DFT results

Crystal; Symmetry; System; Functional; Remark; Magnetic moment per atom [μB per atom]; experimental value
NaCl-type gadolinium bismuthide; -; -; DFT-r2SCAN; -; 3.50; -
Ga5Mn2; P4/mbm; -; DFT-HSE06; -; 0.96; saturation moment per atom = 0.3871 μB (magnetisation measurement)
BiVO3; Pnma; -; LDA+U; -; 0.40; -
In2Co3O8; C2/m; -; DFT (LDA); doubtful: the smearing may have much effect on the result; 0.08; -
Ni3Fr2S4(110) surface; Fmmm; slab thickness = 5.1 Å; DFT-r2SCAN; -; 0.22; -
Co5Fe; P4/mmm; -; DFT-PBEsol; -; 1.75; -
AlCo2Ir(110) surface; P4/mmm; slab thickness = 9.2 Å; DFT-HSE06; -; 1.08; -
NiMn2O8; P-3; sheet, 2-layer slab; rVV10; -; 0.18; -
Co9Nb2Ta(0001) surface; R-3m; slab thickness = 12.3 Å; DFT-r2SCAN; -; 0.54; -
FeMn3Hf2; -; (10-10) film, ≈12-Å-thick layer, indices in the ordered crystal's lattice basis; DFT-PBEsol; -; 0.64; -
InNiCoHf(110) surface; F-43m; slab thickness = 4.4 Å; DFT-PBEsol; -; 0.00; -
FeVTa2(110) surface; P4/mmm; slab thickness = 8.7 Å; DFT-HSE06; -; 0.64; -
BiRuO4; Cmcm; -; DFT-PBEsol; -; 0.10; -
AlRh2Mn(110) surface; Fm-3m; slab thickness = 4.2 Å; DFT (LDA); -; 1.09; -
MnSbTe; P21/c; -; PBEsol+SOC; -; 0.48; -
NiPt2(001) surface; I4_1/amd; slab thickness = 22.8 Å; DFT-PBEsol; -; 0.44; -
Al3MnY3Si2; P-62m; -; HSE03; not the ground state; 0.34; -
orthorhombic YFeO3; Pnma; (100) surface, 5.5 Å film; vdW-DF; -; 0.67; -
Co2Al3; R-3m; (10-11) surface, 7.1 Å film; DFT-r2SCAN; -; 0.54; -
CoFe; -; (110) film, about 8 Å thick, with Pt for the outermost Fe; WC; -; 1.63; -
Cr5MgSe8; F-43m; -; OFR2; -; 1.14; -
CoMn2S2O4; Cm; -; HSE12s; -; 0.59; -
Mo3MnGa2C2; P3m1; (11-20) surface, 4.5 Å film; DFT-PBEsol; -; 0.33; -
Co2NiAl; R3m; -; DFT-r2SCAN; -; 0.95; -
Co4PdAl5; P4/mmm; (101) surface, 8.3 Å film; r²SCAN+rVV10; -; 0.34; -
FeMnGe(010) surface; Pmmn; slab thickness = 3.8 Å; DFT-r2SCAN; -; 2.18; -
FeCo4Pt; P6/mmm; -; DFT-HSE06; -; 1.88; -
Fe4PtNi; Pmmm; (110) surface, 4.2 Å film; DFT-r2SCAN; doubtful; 2.27; -
L12 Fe3Ga; Pm-3m; -; r²SCAN+rVV10; -; 1.81; -
ZrMnSrN3; -; (110) film, approximately 9 Å thick, indexed in the ordered unit cell, with Ba on the outermost Sr sites; HISS; -; 0.28; -
Al4Ru5Cr(101) surface; P4/mmm; slab thickness = 11.6 Å; DFT-PBEsol; -; 0.00; -
Mn2PuSi2(100) surface; I4/mmm; slab thickness = 7.6 Å; PBEsol+SOC; -; 1.73; -